DFT results

According to SevenNet-l3i5 (machine-learned potential), Mg2PdO4 (Cmmm) has a volume of 11.3 Å³ per atom. At the DD-r2SCANH level, In₄AlP₄As (I4̄m2, No. 119) shows a theoretical smallest direct gap of 1.660 eV. At the DFT (PBEsol) level, KY2NbO6 (C2/m) (remark: without LO-TO splitting) shows a highest zone-center phonon frequency of 789 cm⁻¹. At the PBEsol on HSE06 bands + SOC level, InGaAl₂N₄ (C2/m, No. 12) (under 5 GPa) shows an electron mobility at 300 K (mean over directions) of 330.2 cm²/(V s). According to PBE0, Cd₂Hg₄STe₅ (P3m1, No. 156) has a theoretical smallest direct gap of 0.485 eV. At the PET-OMat-S (machine-learned potential) level, TiNb₂Ga (P4/mmm, No. 123) shows a lowest optical phonon at the zone centre (negative if imaginary) of 150.5 cm⁻¹. According to DFT (LDA), TaNb₃BiN₃ (Cm, No. 8) has a theoretical band gap of 0.00 eV. At the DFT (PBEsol) level, V2NbCN2 (Imm2) shows a lowest optical phonon at the zone centre (negative if imaginary) of 154.1 cm⁻¹, an electron-phonon coupling constant λ of 0.278 and an electrons' mean free path at 300 K of 8.073 nm. At the DFT (LDA) level, ordered MoGe₀.₅Si₁.₅ (P4/mmm, No. 123) shows a theoretical band gap of 0.00 eV. According to hybrid DFT (HSE06), chalcopyrite AgInSe₂ (uniaxial [110] strain of -1.5%) has a theoretical smallest direct gap of 0.968 eV, an energy relative to the unstrained cell of 0.869 meV/atom and a uniaxial stress, positive in tension of -0.651 GPa. As measured, unstrained AgInSe2 (chalcopyrite, I-42d) has a band gap of 1.2 eV (direct). At the hybrid DFT (HSE06) level, Sn₂PbSi₅ (P4̄2m, No. 111) (uniaxial [001] strain of -1.5%) shows a theoretical smallest direct gap of 0.405 eV, an energy relative to the unstrained cell of 1.537 meV/atom and a uniaxial stress, positive in tension of -1.256 GPa. At the TASK level, LuScAs2O8 (I-4m2) (+4.5% shear strain between [001] and [100]) shows a theoretical smallest direct gap of 5.585 eV. According to PET-OMAD-S (machine-learned potential), In₂TeN (P4/mmm, No. 123) (remark: doubtful: the cell and its end members may not have kept one structure) has an energy of mixing from InTe and InN in the Fm-3m structure of 794.2 meV/atom. At the PET-OMAD-S+D3(BJ) (machine-learned potential) level, RbNaS (P4/nmm) shows a volume of 25.5 Å³ per atom. Experimentally, it has a volume of 27.78 Å³/atom (diffraction). According to LDA+U, NaFeO₆I (P312, No. 149) (remark: doubtful: it relaxed to a cell whose proportions differ from the given one's by over 8%; without LO-TO splitting) has a highest zone-center phonon frequency of 656 cm⁻¹. According to hybrid DFT (HSE06), CaRuRhP₂ (I4̄m2, No. 119) (constrained to the SrRuRhP₂ lattice) has a theoretical band gap of 0.00 eV. According to MACE-MPA-0 (machine-learned potential), ordered K₁.₅Li₀.₅O (Pn3̄m, No. 224) has a formation energy of -1.07 eV per atom. According to DFT (PBEsol), In₃SbSe₂ (I4/mmm, No. 139) (uniaxial [110] strain of +1.6%) has a lattice constant a of 4.207 Å, a lattice constant c of 17.42 Å, a density of 6.727 g/cm³, a mean distance to the nearest neighbour of 2.829 Å, a shortest distance from In to its first shell of neighbours of 2.772 Å and a longest distance from In to its first shell of neighbours of 3.005 Å. According to DFT (LDA), Ni2AlSi (Fm-3m) (on the lattice of Ru2AlSi) has a density of states within about 0.2 eV of the Fermi level of 0.356 states/eV per atom, a mean Fermi velocity of 6.991 10⁵ m/s and a largest spin moment on one atom of 0.000 μB. According to optB88-vdW, MoTeS4 (P2/m) (+1% biaxial strain in the (100) plane) has a density of states within about 0.2 eV of the Fermi level of 0.787 states/eV per atom and a largest spin moment on one atom of 0.000 μB. According to DFT (PBEsol), hcp Fe (P63/mmc) (remark: without LO-TO splitting) has a highest zone-center phonon frequency of 341 cm⁻¹. At the LDA (VWN) level, TaVGe (I4/mmm, No. 139) shows a density of states within about 0.2 eV of the Fermi level of 0.601 states/eV per atom. At the DFT (PBEsol) level, elpasolite Cs₂KScCl₆ shows a lowest optical phonon at the zone centre (negative if imaginary) of -34.39 cm⁻¹, a mean electronic relative permittivity of 2.826, a long-wavelength refractive index (mean over directions) of 1.681 and a birefringence (extraordinary less ordinary index) of 0.000. At the MACE-MPA-0 (machine-learned potential) level, TaCo3 (I4/mmm) (remark: without LO-TO splitting) shows a highest zone-center phonon frequency of 193 cm⁻¹. At the DFT (r2SCAN) level, Al2PSb (R3m) (-4.5% biaxial strain in the (10-10) plane) shows a theoretical band gap of 0.16 eV. According to GFN1-xTB (tight binding), Cu₇Si (Fm3̄m, No. 225) (uniaxial [110] strain of -1%) has a lowest optical phonon at the zone centre (negative if imaginary) of 38.33 cm⁻¹. At the PET-MAD-S 1.6 (machine-learned potential) level, Ga3Al4P6Bi (R3m) shows a lowest optical phonon at the zone centre (negative if imaginary) of 31.70 cm⁻¹. According to DFT (PBEsol), V₅Ag (Cmmm, No. 65) has a longitudinal speed of sound in a polycrystal of 6.096 km/s, a transverse speed of sound in a polycrystal of 3.033 km/s and an elastic Debye temperature of 425.0 K. At the DFT (r2SCAN) level, ZrMo5Ge2 (P-4m2) shows a density of 9.459 g/cm³, a mean distance to the nearest neighbour of 2.558 Å, a lattice constant a of 5.013 Å, a lattice constant c of 5.004 Å and a mean distance from the Zr site to its 14 nearest neighbours of 2.921 Å. According to DFT (r2SCAN), B7NP6 (R3) (remark: without LO-TO splitting) has a highest zone-center phonon frequency of 861 cm⁻¹. At the DFT (PBEsol) level, NaLuS₂ (R3̄m, No. 166) (biaxially strained by +3% in the (0001) plane, cell otherwise fixed) shows a lowest optical phonon at the zone centre (negative if imaginary) of 106.8 cm⁻¹, a mean electronic relative permittivity of 5.336, a long-wavelength refractive index (mean over directions) of 2.310 and a birefringence (extraordinary less ordinary index) of -0.345. According to HSEsol+SOC, BaAuAlGe₂ (I4mm, No. 107) has a theoretical band gap of 0.00 eV.